{"compound": "hcp Sc", "space_group": "P6₃/mmc, hexagonal", "system": "(202̄3)-oriented surface", "method": "r2SCAN+rVV10", "surface energy [J/m²]": 1.4}
{"compound": "ThNF", "space_group": "R-3m", "method": "r2SCAN", "volume [Å³ per atom]": 16}
{"compound": "Lu₃NbO₇", "space_group": "C222₁, orthorhombic", "method": "r2SCAN", "shear modulus [GPa]": 86, "Young's modulus [GPa]": 218}
{"compound": "Cs3CdTe3", "space_group": "C2/m", "method": "PBEsol", "energy of formation [eV per atom]": -0.8}
{"compound": "Ga₂SnTe", "space_group": "I4̄2d, tetragonal", "method": "G0W0@r2SCAN (with r2SCAN's spin-orbit coupling added)", "calculated least direct gap by G0W0 with spin-orbit coupling [eV]": 0.48, "calculated excess of the least direct gap over the band gap by G0W0 with spin-orbit coupling [eV]": 0.00}
{"compound": "TaO₂", "space_group": "I4₁/a, tetragonal", "expt.": "TaO2 (P42/mnm): band gap = 0.3 eV (film, spectroscopic ellipsometry)", "method": "r2SCAN", "calculated band gap [eV]": 0.4}
{"compound": "K₃BN₂", "space_group": "P2₁/c, monoclinic", "system": "(111̄)-oriented surface", "method": "r2SCAN", "surface energy [J/m²]": 0.4}
{"compound": "Nb₃B₂", "space_group": "P4/mbm, tetragonal", "system": "(211)-oriented surface", "expt.": "Nb3B2 (P4/mbm): work function = 3.37 eV (298 K)", "method": "r2SCAN", "work function [eV]": 3.9}
{"compound": "MnF₃", "space_group": "C2/c, monoclinic", "method": "r2SCAN+rVV10", "remark": "the magnetic order is undecided", "net moment [μB per atom]": 1.0}
{"compound": "TiVTc₂", "space_group": "Fm3̄m, cubic", "system": "(221)-oriented surface", "method": "r2SCAN", "work function [eV]": 4.0}
{"compound": "double perovskite Sr₂YTaO₆", "system": "(001)-oriented surface", "method": "r2SCAN+rVV10", "remark": "from the mean of two faces 1.4 eV apart; about 1.6 eV more on a face of like energy", "semilocal electron affinity [eV]": 0.83, "semilocal ionisation energy [eV]": 5.26}
{"compound": "Y2Ni2Al", "space_group": "Immm", "system": "(011) surface, no spin", "method": "r2SCAN", "surface energy [J/m²]": 1.3}